DFT results

Task: estimate the DFT-r2SCAN result for stannite Ag2CdSnSe4 (+1.5% biaxial strain in the (110) plane) (remark: without LO-TO splitting).
Answer: highest-frequency Γ mode without LO–TO splitting 224 1/cm

Task: estimate the SevenNet-l3i5 (machine-learned potential) result for CaLaNi2Si4 (Amm2) (+3% biaxial strain in the (100) plane, other dimensions held).
Answer: softest optical mode frequency at q = 0 (negative if unstable) 64.96 1/cm

Q: What does MACE-MPA-0 (machine-learned potential) give for SnSi7 (I-42m) (-3% biaxial strain in the (001) plane, other dimensions held)?
A: The strain energy per atom is 23.59 meV atom⁻¹ and the average in-plane normal stress (+ tensile, − compressive) is -5.991 GPa.

Q: What does DFT-PBEsol give for Li2CaSnTe2Se2 (Fmm2)?
A: The K_0 is 27 GPa.

Q: What does DFT-PBEsol give for ordered Pd2Ge0.5Si0.5 (P4/mmm)?
A: The (ρλ)_ab is 16.05 10⁻¹⁶ Ω m², the c-axis resistivity–mean free path product is 6.838 10⁻¹⁶ Ω m², the Poisson's ratio (Hill) is 0.371, the longitudinal wave speed c_L in a polycrystal is 5.001 km/s, the isotropic aggregate V_S is 2.266 km/s and the θ_D^el is 304.2 K.

Task: estimate the DFT-PBEsol result for Ir2NiCoAl4 (Cmmm) (remark: without LO-TO splitting).
Answer: highest-frequency Γ mode without LO–TO splitting 444 1/cm

Task: estimate the DFT-PBEsol result for Mg3ZnGe2O8 (R-3m) (on the lattice of Mg3ZnSi2O8).
Answer: computed minimum vertical band gap 2.724 eV

Task: estimate the DFT-r2SCAN result for FrAg3S2 (P-3m1).
Answer: unit-cell edge length a 5.931 Å, c-axis length 6.389 Å, mass per unit volume 5.212 g/cc and ⟨d_NN⟩ 2.613 Å

Task: estimate the r2SCAN+SOC result for Lu2NS (R3m).
Answer: D(E) averaged from about 0.2 eV below to about 0.2 eV above E_F 0.386 states/eV per atom and ⟨v_F⟩ 4.275 10⁵ m/s

Q: What does DFT (LDA) give for Sc4CSeS2 (P2/m)?
A: The computed VBM–CBM gap is 0.00 eV.

Task: estimate the DFT-HSE06 result for BaCd2CuO4 (Amm2).
Answer: computed VBM–CBM gap 0.00 eV

Task: estimate the SOGGA result for BaSrCd4Ag2Zn2 (Amm2).
Answer: computed VBM–CBM gap 0.00 eV

Q: What does DFT-PBEsol give for Pb4O2F2IBr (Cmm2)?
A: The total (electronic + ionic) dielectric constant is 24.5.

Task: estimate the DFT (LDA) result for CaAs2 (C2/m).
Answer: computed VBM–CBM gap 0.00 eV

Q: What does DFT-r2SCAN give for Ta3W2Ru (P3m1)?
A: The mass per unit volume is 17.06 g/cc, the ⟨d_NN⟩ is 2.727 Å, the unit-cell edge length a is 4.550 Å, the c-axis length is 5.493 Å and the average distance from the Ru site to its 8 nearest neighbors is 2.771 Å.

Q: What does rVV10 give for TlCdFI2 (P2_1/m) (remark: without LO-TO splitting)?
A: The highest-frequency Γ mode without LO–TO splitting is 296 1/cm.

Q: What does rev-vdW-DF2 give for Bi2Sb2SeTe5 (C2/m)?
A: The mixing energy relative to Sb4SeTe5 and Bi4SeTe5 in the C2/m structure is 5.822 meV atom⁻¹.

Task: estimate the DFT-PBEsol result for KNaCu2Te2 (P-3m1).
Answer: K_0 34 GPa

Q: What does MS0 give for IrPS (P2_13) (+3.6% uniaxial strain along [001])?
A: The strain energy per atom is 25.50 meV atom⁻¹ and the uniaxial stress (+ tensile, − compressive) is 14.84 GPa.

Task: estimate the DFT-r2SCAN result for Ge3Si (P3m1) (-2% biaxial strain in the (0001) plane).
Answer: strain energy per atom 12.17 meV atom⁻¹ and average in-plane normal stress (+ tensile, − compressive) -4.439 GPa

Task: estimate the MACE-MPA-0+D3(BJ) (machine-learned potential) result for CaH2CdO2Cl2 (P3m1).
Answer: G_VRH 13.66 GPa, VRH Young's modulus 36.67 GPa, C11 83.57 GPa, C12 38.84 GPa, C13 25.27 GPa and C33 38.10 GPa

Task: estimate the DFT-HSE06 result for SrCaCdAsSb (Cmc2_1).
Answer: largest normal-mode wavenumber at the simulation cell's Brillouin-zone center 215.9 1/cm

Task: estimate the MACE-MPA-0+D3(BJ) (machine-learned potential) result for K2HSI (P2_1/m).
Answer: formation energy per atom -1.27 eV/atom

Q: What does DFT-r2SCAN give for TiAg (Pm-3m)?
A: The volume is 17.4 Å³ per atom.
As measured, TiAg (P4/mmm) has a volume of 17.17 Å³/atom (diffraction).

Q: What does DFT (LDA) give for CsHgInI6 (P312)?
A: The electron effective mass m* is 0.44 mₑ.

Task: estimate the DFT-r2SCAN result for CoPd3Ni8 (C2/m).
Answer: D(E) averaged from about 0.4 eV below to about 0.4 eV above E_F 0.998 states/eV per atom, spin polarization near the Fermi level -71.27 %, largest normal-mode wavenumber at the simulation cell's Brillouin-zone center 286.4 1/cm, maximum site-projected spin moment 2.108 μ_B and mixing energy relative to CoNi2 and PdNi2 in the I4/mmm structure 19.48 meV atom⁻¹

Q: What does DFT-r2SCAN give for Li2InGaS4 (I-4) (at 8 GPa) (remark: without LO-TO splitting)?
A: The highest-frequency Γ mode without LO–TO splitting is 523 1/cm.

Task: estimate the WC result for V6AlSb (Pm-3).
Answer: computed VBM–CBM gap 0.00 eV

Task: estimate the HISS+SOC result for TiTa2W3 (Cmm2).
Answer: computed VBM–CBM gap 0.00 eV

Task: estimate the DFT-r2SCAN result for cubic antiperovskite Sr3GeO (Pm-3m).
Answer: volume 25.7 Å³ per atom
Experimentally, Sr3GeO (Pnma) has a volume of 25.73 Å³/atom (diffraction).

Task: estimate the PET-OMat-S (machine-learned potential) result for ZrPdAl2 (Cmcm).
Answer: formation energy per atom -0.72 eV/atom

Q: What does DFT-PBEsol give for Hf2AlC (R-3m)?
A: The C13 is 71.51 GPa, the C33 is 247.3 GPa, the C44 is 86.48 GPa, the polarization-averaged intraband plasma energy is 4.131 eV, the Drude plasma frequency for light polarized in the basal plane is 4.806 eV and the bulk resistivity × MFP, directional mean is 18.45 10⁻¹⁶ Ω m².